Simulation summary

Calculations on La3Mg5 (Cmmm) with r²SCAN yield a stiffness coefficient c44 of 10.7 GPa, a stiffness coefficient c55 of 36.3 GPa and a stiffness coefficient c66 of 32.3 GPa.

With r²SCAN, we obtain for tetragonal MoAl (P4/nmm, #129) a L* (CIELAB colour) of 75, a redness (a*) of 0.00, a colour coordinate b* of -7 and a colour coordinate C* (CIELAB) of 7.

Calculations on triclinic AgCd₂TeO₆ (P1, #1) with r²SCAN shifted to the HSE06 gap yield a refractive index at 589 nm in a direction 13° from the b axis of 1.60, a real part of the refractive index at 589 nm with the electric field 23° off the a axis of 1.94 and an index of refraction at 589 nm for light polarized 31° from the c-axis of 2.04.

Calculations on hexagonal NaPO₃NH₃ (P6₃, #173) with GW (G₀W₀@r²SCAN) yield a calculated VBM–CBM gap of 8.79 eV.

With r²SCAN, we obtain for tetragonal Sr₄Au₃Bi (I4/mmm, #139) a resistivity × MFP, worst axis of 25.8 ×10⁻¹⁶ Ω m².

Calculations on monoclinic Cu₂HgGeTeSe₃ (Cm, #8) with r²SCAN+rVV10 yield a shear elastic modulus of 23.1 GPa, an E of 61.8 GPa, a Poisson's ratio of 0.34, a mass per unit volume of 6.58 g/cm^3, a bulk modulus of 63.0 GPa and a universal elastic anisotropy (AU) of 0.96.

With r²SCAN, we obtain for orthorhombic SrAuGa₄ (Cmcm, #63) a principal component of the electric field gradient at the strontium site of 3.44 ×10²¹ V/m², an EFG asymmetry parameter η at the Sr site of 0.06, a magnitude of the Sr quadrupole coupling constant of 25.4 MHz and a highest nuclear quadrupole resonance frequency of strontium of 4.23 MHz.

Calculations on α-AgCuPO₄ with r²SCAN shifted to the HSE06 gap yield a zero-frequency electronic refractive index of 1.95, an ion-clamped dielectric constant of 3.79, a refractive index at 589 nm of 2.05, a birefringence Δn at long wavelengths of 0.145, a birefringence (λ = 589 nm) of 0.207 and a V-number of 7.7.

With r²SCAN+U, we obtain for triclinic Na₄NiTeO₆ (P-1, #2) a mean atomic volume of 11.4 Å³/atom. Measurements on Na4NiTeO6 (P-1) find a volume of 11.50 Å³/atom (293 K, diffraction).

Calculations on monoclinic Gd₅O₄(TeO₃)₂Br₃ (C2/m, #12) with HSE06 yield a calculated VBM–CBM gap of 4.59 eV.

With r²SCAN+rVV10, we obtain for orthorhombic Ca₅Po₄Se (Immm, #71) an electron effective mass along the b axis of 0.33 m_0, an effective mass of electrons along the crystallographic a axis of 0.41 m_0 and an electron mass parallel to the c-axis of 0.55 m_0.

With r²SCAN+rVV10 shifted to the HSE06 gap, we obtain for monoclinic Tl₂CuNpCl₈ (P2/m, #10) a zero-frequency electronic refractive index of 2.00, an ion-clamped dielectric constant of 4.02, a refractive index at 589 nm of 2.24, a birefringence Δn at long wavelengths of 0.176, a birefringence (λ = 589 nm) of 0.305 and a direct optical absorption onset E_onset at 1 μm⁻¹ of 1.88 eV.

Calculations on rhombohedral Ni₃Au₂Al₂ (R-3m, #166) with r²SCAN yield a mean atomic volume of 13.8 Å³/atom.

With r²SCAN+U, we obtain for n = 3 Ruddlesden-Popper Ca₄Mn₃O₁₀ a K0 of 172 GPa.

With r²SCAN+rVV10, we obtain for monoclinic In₃HfBr₇ (Cm, #8) an In 5s orbital occupancy per atom of 1.9, an occupied In 5s band centre relative to the VBM of -2.78 eV, an In 5p orbital occupancy per atom of 0.9, a Hf 5d orbital occupancy per atom of 2.5, a Br 4p orbital occupancy per atom of 5.3 and an occupied Br 4p band centre relative to the VBM of -2.96 eV.

Calculations on cubic Li₃TaS₄ (P-43m, #215) with r²SCAN+rVV10 yield a CBM effective mass of 1.90 m_0.

Calculations on Hf4GaP (I422) with r²SCAN yield a mean Bader basin volume V_Bader of Hf of 17.8 Å³, a mean Bader basin volume V_Bader of Ga of 19.1 Å³ and a mean Bader basin volume V_Bader of P of 20.8 Å³.

Calculations on orthorhombic Sc₅Ru₆Al (Immm, #71) with r²SCAN yield a reflectance at 450 nm of 42 %, a reflectance at 550 nm of 33 %, a reflectance at 633 nm of 39 % and a reflectance at 650 nm of 45 %.

Calculations on cubic Tl₂MnF₆ (Fm-3m, #225) with r²SCAN+U yield a minimum manganese–fluorine bond distance d_min of 1.81 Å and a minimum thallium–fluorine bond distance d_min of 3.02 Å.

Calculations on tetragonal Sr₂Pd₄InSn₃ (P-4m2, #115) with r²SCAN yield a resistivity × MFP, worst axis of 26.0 ×10⁻¹⁶ Ω m².

With r²SCAN+rVV10, we obtain for orthorhombic K₄P₂₁I (Cmcm, #63) an E_f of -0.35 eV/atom.

Calculations on tetragonal SrIn₂Sn₂ (I4/mmm, #139) with r²SCAN yield a mean Bader charge on strontium atoms of 1.45 e, a mean Bader charge on indium atoms of -0.18 e and a mean Bader charge on tin atoms of -0.55 e.

With r²SCAN, we obtain for monoclinic NiInSn₃ (C2/m, #12) a small-sphere absorption in water over the 400–700 nm range of 8.2 μm²/μm³ and a small-sphere absorption in water over the 700–1350 nm range of 2.0 μm²/μm³.

Calculations on NbIrSi (Pnma) with r²SCAN yield a Fermi-level DOS projected onto Nb 4d orbitals (per eV per Nb atom) of 0.33, a Fermi-level DOS projected onto Ir 5d orbitals (per eV per Ir atom) of 0.18 and a Fermi-level DOS projected onto Si 3p orbitals (per eV per Si atom) of 0.038.